DFT results

GGA-PBEsol gives ordered AuZn0.25Cd0.75 [R-3m] a calculated density of 13.99 g/cm^3, a mean nearest-neighbour distance of 2.872 Å, a lattice parameter a of 5.955 Å, a lattice parameter c of 13.80 Å, a mean bond length at the Cd site for 12-fold coordination of 2.925 Å and a mean bond length at the Zn site for 12-fold coordination of 2.925 Å.

LDA gives SnCN2H5IBr2 [Pm] a calculated density of 3.514 g/cm^3, a mean nearest-neighbour distance of 1.588 Å, a lattice parameter a of 5.807 Å, a unit-cell parameter b of 5.934 Å, a lattice parameter c of 6.194 Å and a lattice parameter β (conventional cell) of 94.06 °.

GGA-PBEsol predicts that In3AsP2 [Cmc2_1] has a calculated density of 5.068 g/cm^3, a mean nearest-neighbour distance of 2.559 Å, a lattice parameter a of 12.59 Å, a unit-cell parameter b of 7.271 Å, a lattice parameter c of 6.890 Å and a mean bond length at the In site for 4-fold coordination of 2.575 Å.

Measurements on MgTiO3 (R-3) find a density of 3.91 g/cm³ (single crystal, synthetic crystals, specific gravity) and a = 5.054, c = 13.898 Å (ilmenite, ceramic, hexagonal setting, X-ray diffraction). GGA-PBE predicts that geikielite (MgTiO3) [R-3] has a calculated density of 3.788 g/cm^3, a mean nearest-neighbour distance of 1.915 Å, a lattice parameter a of 5.100 Å and a mean bond length at the Mg site for 6-fold coordination of 2.123 Å.

GGA-PBEsol predicts that ordered Ge0.5Sn2Si0.5N4 [Pm] has a calculated density of 5.531 g/cm^3, a mean nearest-neighbour distance of 1.893 Å, a lattice parameter a of 8.486 Å, a unit-cell parameter b of 3.270 Å, a lattice parameter c of 8.527 Å and a lattice parameter β (conventional cell) of 119.3 °.

GGA-PBE gives Ni5Co3Ge5Si3 [Pm] a calculated density of 7.343 g/cm^3, a mean nearest-neighbour distance of 2.318 Å, a lattice parameter a of 5.303 Å, a unit-cell parameter b of 3.344 Å, a lattice parameter c of 11.70 Å and a lattice parameter β (conventional cell) of 90.08 °.

GGA-PBEsol predicts that ZnAuTi2Hf2 [Cm] has a calculated density of 11.16 g/cm^3, a mean nearest-neighbour distance of 2.787 Å, a lattice parameter a of 11.42 Å, a unit-cell parameter b of 3.112 Å, a lattice parameter c of 6.212 Å and a lattice parameter β (conventional cell) of 105.5 °.

PBE+D3(BJ) predicts that ordered PtS0.5TeSe0.5 [P3m1] has a calculated density of 10.04 g/cm^3, a mean nearest-neighbour distance of 2.576 Å, a lattice parameter a of 3.879 Å, a lattice parameter c of 9.595 Å, a mean bond length at the Se site for 3-fold coordination of 2.575 Å and a mean bond length at the Te site for 3-fold coordination of 2.640 Å.